Simulation summary

| formula | space group | case | theory | result | experimental value |
|---|---|---|---|---|---|
| CuSi$_{2}$P$_{3}$ | Imm2 | - | GW (G0W0@HSE06) | calculated least direct gap 0.52 eV | - |
| CuInSnSe$_{4}$ | I-4 | - | GW (G0W0@r2SCAN) | calculated least direct gap 1.28 eV; calculated band gap with spin-orbit coupling 1.21 eV; calculated least direct gap with spin-orbit coupling 1.21 eV | CuInSnSe4 (tetragonal): band gap 0.71 eV |
| layered perovskite KLaTiO$_{4}$ | - | - | GW (G0W0@r2SCAN) | calculated least direct gap 4.57 eV; calculated band gap with spin-orbit coupling 4.45 eV; calculated least direct gap with spin-orbit coupling 4.55 eV | band gap 4.09 eV (powder) |
| skutterudite cobalt triarsenide | Im-3 | single point on the r2SCAN geometry | G0W0@r2SCAN | calculated least direct gap 0.34 eV | band gap 0.18 eV (skutterudite, polycrystal, hot-pressed, resistivity) |
| BaCu$_{2}$Se$_{2}$ | I4/mmm | - | GW (G0W0@r2SCAN) | calculated least direct gap 1.40 eV; calculated band gap with spin-orbit coupling 1.34 eV; calculated least direct gap with spin-orbit coupling 1.34 eV | BaCu2Se2 (Pnma): band gap 1.8 eV (powder, 295 K, diffuse reflectance); BaCu2Se2 (Pnma): optical gap 1.8 eV (roughly, at room temperature, by optical transmission and diffuse reflectance, on a polycrystal) |
| CuHg$_{2}$GaSe$_{4}$ | I-4 | - | GW (G0W0@HSE06) | calculated least direct gap 0.62 eV | - |
| K$_{2}$CuNbS$_{4}$ | Fddd | at the r2SCAN+rVV10 geometry | G0W0@PBE | calculated least direct gap 3.64 eV | - |
| SrLaCuSe2S | Cmcm | - | GW (G0W0@r2SCAN) | calculated least direct gap 2.65 eV; calculated band gap with spin-orbit coupling 2.26 eV; calculated least direct gap with spin-orbit coupling 2.63 eV | - |